DFT results

DFT-r2SCAN predicts that monoclinic GeSi3C3Sn (Pm) (at 5 gigapascals) has a density of states within about 0.2 eV of the Fermi level of 0.079 states/eV per atom. DFT-PBEsol predicts that rhombohedral Pd3NiSi4 (R3) has a formation energy of -0.44 eV/atom. DFT-PBE predicts that hexagonal NaFeN (P6_3mc) (+0.5% (10-10) biaxial strain) has a lowest optical phonon at the zone centre (negative if imaginary) of 50.99 cm⁻¹. vdW-DF-cx gives rhombohedral Mg5Zn3SSe7 (R3m) a calculated band gap of 1.70 eV. DFT-PBE gives orthorhombic Ti2NbCo2Al3 (Pmm2) a formation energy of -0.36 eV/atom. SevenNet-0 (machine-learned potential) gives trigonal Co2NiSi6 (P-3m1) (at 4 gigapascals) a volume of 12.7 Å³/atom. PBE+D4 predicts that monoclinic Cs2LiGaH4F2 (C2/m) (uniaxial strain ∥ [001]: -2%) (remark: doubtful) has a hole mass (harmonic mean over directions) of 0.898 m_e. DFT-PBEsol gives InGaPSb (R3m) (-1% biaxial strain in the (0001) plane) a lattice constant a of 4.186 Å, a lattice constant c of 42.06 Å, a density of 5.265 g/cm³, a mean distance to the nearest neighbour of 2.509 Å, a shortest distance from P to its first shell of neighbours of 2.358 Å and a longest distance from P to its first shell of neighbours of 2.559 Å. GFN1-xTB (tight binding) gives hexagonal GeSi2C3 (P6_3mc) (-2.4% (11-20) biaxial strain) a volume of 11.2 Å³/atom. PET-MAD-S 1.6+D3(BJ) (machine-learned potential) predicts that hexagonal ordered WSe1.5Te0.5 (P-6m2) (P3m1 chemical order, 9% hetero-pairs) has an energy relative to the P3m1 order with 6% unlike pairs of -4.144 meV/atom. r2SCAN+rVV10 predicts that orthorhombic CuAsTe (Pnma) (remark: doubtful: it includes the strain energy of another functional's geometry) has a formation energy of -0.05 eV/atom. DFT-PBE predicts that tetragonal Ru2PtAgAl (I4mm) has a volume of 14.9 Å³/atom. PBE+U predicts that Pb2FeO3F (P4/nmm) has a net magnetic moment of 0.00 μB/atom. SCAN gives trigonal Ga5AlN6 (P31m) a calculated smallest direct gap of 2.641 eV. LAK predicts that rhombohedral Ba2CuO2Cl (R-3m) (-1% (0001) biaxial strain) has a calculated band gap of 2.77 eV. DFT-PBE predicts that cubic IrInAs (F-43m) has a volume of 20.2 Å³/atom. When unstrained Ga (Cmce) is measured, the volume is 19.47 Å³/atom (diffraction). PET-OMAD-S (machine-learned potential) predicts that α-elemental gallium (-3% (001) biaxial strain) has a volume of 18.4 Å³/atom. vdW-DF-cx predicts that orthorhombic ordered Hf0.75Zr0.25O2 (Pmmm) has a calculated band gap of 3.41 eV. PET-OMat-S (machine-learned potential) gives CuAu-ordered GaAlN2 (P-4m2) (+3% biaxial strain in the (110) plane) an energy relative to the unstrained cell of 16.39 meV/atom and a mean in-plane stress, positive in tension of 7.541 GPa. DFT-PBEsol gives monoclinic HfVSe4 (Pc) a density of 7.156 g/cm³, a mean distance to the nearest neighbour of 2.528 Å, a lattice constant a of 6.206 Å, a lattice constant b of 6.327 Å, a lattice constant c of 6.531 Å and a β of the conventional cell of 99.26 °. DFT-PBEsol gives wurtzite cadmium monoxide (+2% biaxial strain parallel to (0001), zero out-of-plane strain) an energy relative to the unstrained cell of 9.063 meV/atom and a mean in-plane stress, positive in tension of 4.454 GPa. PBE+D3(BJ) predicts that monoclinic CdPTe3 (C2/m) has a mean electron effective mass of 0.33 m_e. In experiments on BP (F-43m), the smallest direct gap is 4.25 eV (film, photo- and electroreflectance). PBE0 predicts that zinc-blende boron monophosphide (F-43m) has a calculated smallest direct gap of 5.029 eV. DFT-HSE06 predicts that orthorhombic HfZrTi2O8 (C222) has a calculated band gap of 3.75 eV.